PBE predicts that HfTi2VO8 in Pmmm ([001] axis strained uniaxially by -2%) has a DOS spin polarization near EF of 92.72 %, a largest on-site spin moment of 1.009 Bohr magnetons, an E_strained − E_unstrained of 5.437 meV per atom and a uniaxial stress (tension positive) of -7.972 GPa. LDA predicts that ZrHf4N5 in I4/mmm has a cell volume per atom of 11 Å3/atom. PBEsol predicts that AlGa3O6 in Cm (remark: doubtful) has a ρ of 5.343 g cm⁻³ and a conventional unit cell angle β of 103.6 deg. HSE03 gives a sheet of Sn2SSe (on the lattice of Pb2SSe) (remark: doubtful: the k-points may have missed a band edge, or a crossing of bands) an E_vac − E_CBM of 3.3 eV. rev-vdW-DF2 gives GeSb2Se2Te2 in R3m ((0001)-plane biaxial strain: +0.8%) a unit-cell parameter a of 4.195 Å, a unit-cell edge length c of 39.53 Å, a ρ of 6.032 g cm⁻³, an average nearest-neighbor distance of 2.886 Å, a shortest Te–X distance (X in the first shell) of 2.827 Å and a longest Te bond length in the first coordination shell of 3.193 Å. PBE gives YSc5In2N8 in R3m ([11-20] axis strained uniaxially by +4.5%) (remark: doubtful) an electron effective mass m* of 0.58 mₑ. In experiments on Si (Fd-3m), the Poisson's ratio is 0.23 (substrate, approximate), the Knoop hardness is 1150 kgf/mm² (diamond, 300 K), the longitudinal speed of sound is 8.95 km/s (298 K, isotropic average from elastic moduli), the transverse speed of sound is 5420 m/s (average value) and the Debye temperature is 645 K (cubic, single crystal). PBEsol predicts that diamond cubic Si in Fd-3m has a polycrystalline Poisson's ratio ν (Hill average) of 0.230, an estimated Vickers hardness (empirical correlation) of 9.302 GPa, a longitudinal acoustic velocity (polycrystalline average) of 8.701 km/s, a speed of sound (shear waves, polycrystal) of 5.150 km/s and a Debye temperature from elastic constants of 624.9 K. HSE06 predicts that YLu2AlN4 in R3m has a calculated bandgap of 1.2 eV. PBEsol gives RbHg2AsSe in I-4m2 (keeping the RbCd2AsSe lattice) an average nearest-neighbor distance of 2.746 Å and a ⟨dNN⟩ (Hg site, 3-fold coordination) of 2.607 Å. r2SCAN+rVV10 gives Cu2SSe in P-6m2 a softest optical mode frequency at q = 0 (negative if unstable) of 92.18 cm⁻¹. PBE+D3(BJ) gives TaWSe2Te2 in P-6m2 ((0001)-plane biaxial strain: +1.5%) a unit-cell parameter a of 3.446 Å, a unit-cell edge length c of 13.32 Å, a ρ of 9.435 g cm⁻³, an average nearest-neighbor distance of 2.672 Å, a shortest Te–X distance (X in the first shell) of 2.773 Å and a longest Te bond length in the first coordination shell of 2.773 Å. MACE-MPA-0 (machine-learned potential) predicts that Re3O4 in R-3m (pressurized to 6 GPa) has a cell volume per atom of 10 Å3/atom. PBEsol gives Li2TaNbO6 in R-3 ((0001)-plane biaxial strain: +0.8%) an electron effective mass m* of 0.60 mₑ. PET-OMAD-S (machine-learned potential) predicts that TaMo3 in Cmmm has a formation energy per atom of 0.0 eV atom⁻¹. r2SCAN predicts that Sn2Si4C5Ge in Pm has a D(E) averaged from about 0.4 eV below to about 0.4 eV above EF of 0.077 states/eV per atom. PBEsol predicts that Sc2GaN3 in Immm (pressurized to 5 GPa) has a cell volume per atom of 10 Å3/atom. r2SCAN gives GaSc5N6 in Amm2 ((001)-plane biaxial strain: -0.5%) a cell volume per atom of 13 Å3/atom. Measurements on ThMg2 (Fd-3m) find a volume of 26.23 Å³/atom (diffraction). r2SCAN predicts that ThMg2 in Fd-3m has a cell volume per atom of 26 Å3/atom. HSE06 gives Ca2SSe in P-6m2 a calculated bandgap of 3.6 eV. PBE+D3(BJ) gives NbPtSe2Te2 in P2/m (pressurized to 1 GPa) a cell volume per atom of 23 Å3/atom. PET-OMAD-S (machine-learned potential) gives KLi3H8N4 in I-4 a softest optical mode frequency at q = 0 (negative if unstable) of 91.45 cm⁻¹. rSCAN gives SrHf5 in P2/m a D(E) averaged from about 0.2 eV below to about 0.2 eV above EF of 1.155 states/eV per atom. PBEsol gives hcp Cu (remark: without LO-TO splitting) a highest Γ-point phonon frequency of 261 cm⁻¹. In the lab, YNbO4 (C2/c) shows a volume of 12.36 Å³/atom (diffraction). PET-OMat-S (machine-learned potential) gives YNbO4 in I41md a cell volume per atom of 14 Å3/atom. r2SCAN gives Hf2TiMoC4 in C2/m ([010] axis strained uniaxially by -0.5%) a calculated bandgap of 0.0 eV. PBE predicts that Cr4ZrVC4 in C2/m has a formation energy per atom of -0.2 eV atom⁻¹. As measured, GdN (Fm-3m) has a saturation moment per atom of 3.3 μB (0 K). LDA (VWN) predicts that NaCl-type GdN has a magnetic moment per atom of 3.5 μB per atom. PET-OMat-S (machine-learned potential) predicts that In3Ga in Cmmm (at 4 GPa) has a softest optical mode frequency at q = 0 (negative if unstable) of 31.83 cm⁻¹. PBE gives TiMo in Cmmm ([010] axis strained uniaxially by -2.4%) a cell volume per atom of 16 Å3/atom. PBEsol gives TaSbO5 in Cmmm (remark: without LO-TO splitting) a highest Γ-point phonon frequency of 1025 cm⁻¹. PBEsol gives Zn2SeS in P-4m2 (-1% biaxial strain in the (001) plane) an E_strained − E_unstrained of 1.247 meV per atom and a mean in-plane stress (negative in compression) of -0.877 GPa. PBEsol gives Mo7CrN8 in Pmm2 (-1.2% biaxial strain in the (001) plane) a cell volume per atom of 9 Å3/atom.